DFT (r2SCAN) run on In1 N1, +1.8% shear strain between [1-100] and [11-20] finished: energy relative to the unstrained cell = 0.900 meV/atom, shear stress = 1.022 GPa
PET-OMat-S (machine-learned potential) run on Cu6 S4 Se4 Sn1 W1 in No. 44, +2.4% biaxial strain in the (010) plane finished: energy relative to the unstrained cell = 6.631 meV/atom, mean in-plane stress, positive in tension = 2.023 GPa
DFT-PBEsol run on Ba2Se2S in Cmc21 finished: mean electron mass = 0.48 m_e
hybrid DFT (HSE06) run on Ca1 O4 Os1 in No. 88 finished: density = 6.209 g/cm³, mean distance to the nearest neighbour = 1.896 Å, lattice constant a = 5.246 Å, lattice constant c = 11.44 Å
DFT-PBEsol run on Cu3 S5 Se1 Y3 in No. 157 finished: mean electron mass = 0.14 m_e
PET-OMAD-S+D3(BJ) (machine-learned potential) run on ordered Mg0.125Hg0.25Zn0.625S in No. 156 finished: lowest optical phonon at the zone centre (negative if imaginary) = 20.00 cm⁻¹
DFT (LDA) run on Ge2 Ni1 Pd2 Ru1 in No. 115, +0.5% uniaxial strain along [001] finished: density of states within about 0.2 eV of the Fermi level = 0.781 states/eV per atom
DFT-PBEsol run on Cd3 Se2 Sn2 Te3 in No. 160 finished: lowest optical phonon at the zone centre (negative if imaginary) = 35.51 cm⁻¹
rev-vdW-DF2 run on K2Li2ZrTe4 in C222 finished: hole mass (harmonic mean over directions) = 0.608 m_e
DFT (r2SCAN) run on Ir1 Ta2 Ti3 in No. 166 finished: density of states within about 0.2 eV of the Fermi level = 0.804 states/eV per atom
hybrid DFT (HSE06) run on Cu4 Mg1 Sc1 in No. 216 finished: Poisson's ratio (Hill average) = 0.266, longitudinal speed of sound in a polycrystal = 5.275 km/s, transverse speed of sound in a polycrystal = 2.978 km/s, elastic Debye temperature = 401.4 K
DFT (r2SCAN) run on PbCd3Se4 in Cm (remark: without LO-TO splitting) finished: top optical phonon = 194 cm-1
DFT (r2SCAN) run on In4AlN5 in Imm2, +2.4% uniaxial strain along [010], other dimensions held finished: lowest optical phonon at the zone centre (negative if imaginary) = 82.99 cm⁻¹
DFT-PBEsol run on Ti3In2Al in P4/mmm, on the lattice of Sc3In2Al (remark: doubtful) finished: Drude plasma energy (along c) = 2.112 eV
SevenNet-0 (machine-learned potential) run on B4 In1 P5 in No. 44 finished: volume = 13.8 Å³/atom
DFT-PBEsol run on Zr4CB3 in P2/m finished: density of states within about 0.2 eV of the Fermi level = 0.425 states/eV per atom, shear modulus (Hill average) = 105.2 GPa, Young's modulus (Hill average) = 264.9 GPa, Poisson's ratio (Hill average) = 0.260, longitudinal speed of sound in a polycrystal = 7.275 km/s, transverse speed of sound in a polycrystal = 4.146 km/s
SCAN run on As1 Cd1 Na1 in No. 187 finished: density of states within about 0.2 eV of the Fermi level = 0.079 states/eV per atom
DFT (r2SCAN) run on Se6 Te1 Zr2 in No. 12 finished: energy of formation = -1.04 eV/atom
hybrid DFT (HSE06) run on Ag5 O3 Zr1 in No. 157 (remark: without LO-TO splitting) finished: top optical phonon = 707 cm-1
DFT (r2SCAN) run on TeO2 in Fdd2 (remark: without LO-TO splitting) finished: top optical phonon = 762 cm-1; vs expt.: TeO2 (P41212): highest zone-centre phonon = 786 cm⁻¹ (at 85 K, by Raman scattering, on a single crystal)
DFT (r2SCAN) run on C1 N4 Ti2 V3 in No. 187 finished: elastic constant C13 = 101.7 GPa, elastic constant C33 = 842.6 GPa, elastic constant C44 = 113.5 GPa, largest spin moment on one atom = 0.381 μB, Poisson's ratio (Hill average) = 0.256, longitudinal speed of sound in a polycrystal = 9.642 km/s
B3PW91 run on half-Heusler HfCoBi finished: calculated smallest direct gap = 2.337 eV
optB88-vdW run on CdSrICl3 in R3m finished: lowest optical phonon at the zone centre (negative if imaginary) = 25.08 cm⁻¹
GLLB-SC run on ordered InTe0.5Se0.5 in No. 8, +3% uniaxial strain along [010] finished: calculated smallest direct gap = 1.210 eV